formula, symmetry, system, theory, remark, volume [Å³ per atom], observed
Cu5Co7, "P3m1, no. 156", -, PET-OMat-S (machine-learned potential), -, 11, -
Pb3Sn2CdTe6, "C2/m, no. 12", -, GGA-PBEsol, -, 31, -
Al5P2AsSb2, Cc, -, HSE06 hybrid DFT, -, 24, -
Pb2Cd2SSe3, "P3m1, no. 156", -, r2SCAN meta-GGA, -, 33, -
PtCoNi4, "Pmmm, no. 47", -, r2SCAN meta-GGA, -, 12, -
Zr3Se2Te4, "P-3m1, no. 164", -2.25% biaxial strain in the (0001) plane, r²SCAN+D3(BJ), -, 28, -
Nb2B3, "Cmcm, no. 63", -, r2SCAN meta-GGA, -, 10, -
Sc3Cu2Li, "P4/mmm, no. 123", -, GGA-PBEsol, -, 18, -
FeCo8, "I4/mmm, no. 139", -2% uniaxial strain along [100], GGA-PBEsol, -, 10, -
Ta3Al, "P4/mmm, no. 123", -, GGA-PBEsol, -, 17, -
CaAgSb, Pnma, -, r2SCAN meta-GGA, -, 25, volume = 24.75 Å³/atom (diffraction)
GeSi7, "P-4m2, no. 115", -, GGA-PBEsol, -, 20, -
Ge5Se3Te2, "C2/m, no. 12", at 1.5 GPa, mBEEF, -, 23, -
Cd7ZnSeTe7, R3m, +2% biaxial strain in the (0001) plane, MACE-MPA-0 (machine-learned potential), -, 36, -
K2Zn2STeSe, "Cm, no. 8", -, GGA-PBEsol, -, 27, -
Au7Cu2, "P-31m, no. 162", -, r2SCAN meta-GGA, -, 16, -
Mg6Rh8ZnCd, "Cmmm, no. 65", -, r2SCAN meta-GGA, -, 15, -
LaFe2Ge, P63/mmc, -, r2SCAN meta-GGA, -, 20, -
Zr3Te2, "I4/mmm, no. 139", -3% biaxial strain in the (001) plane, r²SCAN+D3(BJ), -, 24, -
CdMg7S6Se2, "P3m1, no. 156", +2% biaxial strain in the (0001) plane, HSE06 hybrid DFT, -, 24, -
WCo3Si5, I-4m2, -, HSE06 hybrid DFT, -, 13, -
C10H6Se2, "P-1, no. 2", -, r²SCAN+D3(BJ), doubtful: the cell isn't fully relaxed, 12, "volume = 12.25 Å³/atom (298 K, diffraction)"
BaV3O8, C2/m, -, r2SCAN meta-GGA, -, 15, -
Nb7Pt, I4/mmm, -, r2SCAN meta-GGA, -, 18, -